We ran LDA on monoclinic HfSSe (C2/m) and found that its calculated minimum direct band gap is 0.304 eV.
When SiO2 (P42/mnm) is measured, the optical gap is 8.75 eV (single crystal, 290 K, optical absorption threshold). We ran PBEsol on alpha-quartz SiO2 (P3121) and found that its calculated minimum direct band gap is 5.927 eV.
We ran SCAN on a (001)-oriented surface of thenardite (sodium sulfate) (Fddd) (film thickness 15.4 Å) and found that its calculated minimum direct band gap is 5.582 eV.
When a (11-20)-oriented trigonal In3NP2 surface (P3m1) (film thickness 3.9 Å) is calculated with PBEsol, the calculated minimum direct band gap is 1.679 eV.
When Sr2CN2Cl2 (C2/m) is calculated with r2SCAN+D4, the calculated minimum direct band gap is 5.131 eV.
We ran HSE06@PBE on a two-dimensional (2D) nanosheet of monoclinic ordered Sn0.5Ge0.5Se0.5Te0.5 (Pm) (1 layer thick) and found that its calculated minimum direct band gap is 1.155 eV.
When a (001)-oriented surface of monoclinic hafnium silicate (HfSiO4) (P21/c) (film thickness 5.0 Å) is calculated with PBEsol, the calculated minimum direct band gap is 3.361 eV.
We ran HSE06 on a (110)-oriented half-Heusler TiPtGe surface (F-43m) (film thickness 8.4 Å) (remark: doubtful: the step to a band edge, which was taken from another method's bands, may not hold here) and found that its calculated minimum direct band gap is 0.338 eV.
When the (100) surface of Al2PAs (Pmn21) (3.9 Å film) is calculated with HSEsol, the calculated minimum direct band gap is 2.790 eV.
When a (010)-oriented monoclinic ordered Ga0.5Al0.5As surface (Cm) (film thickness 8.0 Å) is calculated with PBEsol, the calculated minimum direct band gap is 1.640 eV.
As measured, bulk Bi2Te2S (R-3m) has a band gap of 0.22 eV (polycrystal, from the Seebeck coefficient against temperature). When a two-dimensional (2D) nanosheet of rhombohedral Bi2Te2S (R3m) (2-layer stack) is calculated with PBE+D3(BJ), the calculated minimum direct band gap is 0.566 eV.
As measured, bulk Sn (α, Fd-3m) has a band gap of 0.0 eV (0 K). We ran r²SCAN on a (0001)-oriented hexagonal diamond tin surface (film thickness: 3.8 Å, termination: H) and found that its calculated minimum direct band gap is 0.908 eV.
When a (100)-oriented tetragonal Mg3F2Br4 surface (I4/mmm) (film thickness 3.9 Å) is calculated with PBEsol, the calculated minimum direct band gap is 2.630 eV.
Measurements on GeSe (Pnma) find a smallest direct gap of 1.52 eV (nanostructure, 4 layers, diffuse reflectance). When a two-dimensional (2D) nanosheet of orthorhombic germanium selenide (4-layer stack) is calculated with PBE0@PBE, the calculated minimum direct band gap is 1.976 eV.
When orthorhombic Li2AgCl3 (Immm) is calculated with revPBE, the calculated minimum direct band gap is 3.752 eV.
When antifluorite rubidium selenide is calculated with PBE0@PBE, the calculated minimum direct band gap is 3.690 eV.